First-principles data

Q: What does DFT (PBEsol) give for In$_{3}$Al$_{4}$P$_{3}$As$_{4}$ (space group R3m)?
A: The lattice parameter a is 4.074 Å, the unit cell dimension c is 70.03 Å, the calculated density is 4.182 g/cm³, the mean nearest-neighbour distance is 2.479 Å, the shortest Al–neighbor distance in the first coordination shell is 2.444 Å and the largest Al–ligand distance in the first coordination shell is 2.482 Å.

Q: What does DFT (PBEsol) give for LiPtIn$_{2}$ (space group Fm$\bar{3}$m)?
A: The N(E) within ~0.2 eV of E$_{F}$ is 0.254 states/eV per atom and the average Fermi velocity is 10.78 10⁵ m/s.

Task: estimate the DFT (PBEsol) result for Cr2Bi (space group I4/mmm) (remark: doubtful).
Answer: N(E) within ~0.2 eV of E$_{F}$ 1.149 states/eV per atom and average Fermi velocity 3.120 10⁵ m/s

Q: What does WC give for Cs$_{2}$PdF$_{6}$ (space group Fm$\bar{3}$m) (ε_[111] = +2%, uniaxial) (remark: doubtful)?
A: The direction-averaged hole mass m$_{h}$ (harmonic mean) is 4.243 m₀.

Q: What does DFT (PBE) give for ordered Hf$_{0.5}$Zr$_{0.5}$O$_{2}$ (space group P2$_{1}$2$_{1}$2)?
A: The theoretical direct gap E$_{g}$,dir is 4.338 eV.

Task: estimate the MACE-MPA-0 (machine-learned potential) result for Ga$_{2}$B$_{3}$P$_{5}$ (space group Imm2) (remark: without LO-TO splitting).
Answer: highest Γ-point phonon frequency 488 cm^-1

Task: estimate the SevenNet-0 (machine-learned potential) result for Pb$_{2}$ZrSnO$_{6}$ (space group P4/mmm) (remark: without LO-TO splitting).
Answer: highest Γ-point phonon frequency 717 cm^-1

Q: What does RPBE give for CoAg3 (space group P-6m2) (+1% biaxial strain in the (0001) plane)?
A: The N(E) within ~0.2 eV of E$_{F}$ is 0.723 states/eV per atom, the average Fermi velocity is 4.445 10⁵ m/s, the degree of spin polarisation around E$_{F}$ is -59.62 % and the highest spin magnetic moment among all atomic sites is 1.884 μB.

Task: estimate the MACE-MPA-0 (machine-learned potential) result for PbTi$_{2}$SnSe$_{6}$ (space group P4/mmm).
Answer: mean atomic volume 24.4 A^3/atom

Task: estimate the GFN1-xTB (tight binding) result for ordered Si$_{0.5}$Ge$_{0.5}$ (space group P6$_{3}$/mmc).
Answer: N(E) within ~0.2 eV of E$_{F}$ 0.463 states/eV per atom, average Fermi velocity 6.431 10⁵ m/s, G$_{VRH}$ 33.80 GPa, Hill Young's modulus E$_{H}$ 91.53 GPa and energy per atom referenced to the Pmna structure 386.2 meV/atom

Task: estimate the TPSS result for antiperovskite Cr$_{3}$GaN (ε_[111] = -1.5%, uniaxial).
Answer: N(E) within ~0.2 eV of E$_{F}$ 1.003 states/eV per atom

Q: What does HSEsol give for HfZrTi2O8 (space group Pm)?
A: The theoretical bandgap is 4.81 eV.

Task: estimate the DFT (PBE) result for AuAg (space group P-6m2).
Answer: mean atomic volume 18.0 A^3/atom

Task: estimate the GW (G0W0 from LDA) result for w-boron nitride (biaxially strained by +1% in the (11$\bar{2}$0) plane).
Answer: theoretical direct gap E$_{g}$,dir 10.27 eV
In the lab, BN (hexagonal layered, P63/mmc) shows a smallest direct gap of 6.36 eV (film, 300 K, photocurrent excitation spectroscopy).

Q: What does MACE-MPA-0 (machine-learned potential) give for W$_{3}$Mn$_{3}$B$_{4}$ (space group Amm2) (ε_[001] = +2%, uniaxial)?
A: The mean atomic volume is 10.1 A^3/atom.

Q: What does DFT (PBE) give for titanium(IV) oxide (space group P3$_{2}$21) (biaxially strained by +0.8% in the (0001) plane)?
A: The total energy per atom referenced to zero strain is 0.524 meV/atom and the mean biaxial stress (tension positive) is 0.555 GPa.

Q: What does DFT (PBE) give for Co$_{4}$Nb$_{4}$Si$_{7}$ (space group I4/mmm)?
A: The mean atomic volume is 13.2 A^3/atom.

Task: estimate the WC result for disodium selenide (space group P6$_{3}$/mmc) (at 0.5 gigapascals).
Answer: direction-averaged hole mass m$_{h}$ (harmonic mean) 0.364 m₀

Q: What does r2SCAN meta-GGA give for ordered Mg$_{0.5}$Cd$_{0.5}$S (space group R3m)?
A: The lowest ω$_{opt}$(Γ) (< 0 if imaginary) is 65.19 cm^-1.

Task: estimate the PBE+D3(BJ) result for Ti2S3Se (space group P-3m1) (on the lattice of Hf2S3Se).
Answer: mean nearest-neighbour distance 2.490 Å and mean Ti-site bond distance (CN = 6) 2.505 Å

Q: What does DFT (PBEsol) give for Pd$_{3}$Bi$_{2}$Se$_{2}$ (space group R$\bar{3}$m)?
A: The N(E) within ~0.2 eV of E$_{F}$ is 0.468 states/eV per atom.

Task: estimate the PBE+U result for AgCuCrF6 (space group P42nm).
Answer: lattice parameter a 4.953 Å and unit cell dimension c 9.864 Å

Task: estimate the DFT (PBEsol) result for Ca3MnO4 (space group Pm-3m).
Answer: theoretical bandgap 2.10 eV

Q: What does r2SCAN meta-GGA give for WVS₂Se₂ (space group P3m1)?
A: The N(E) within ~0.4 eV of E$_{F}$ is 0.203 states/eV per atom, the degree of spin polarisation around E$_{F}$ is -31.54 % and the highest spin magnetic moment among all atomic sites is 0.986 μB.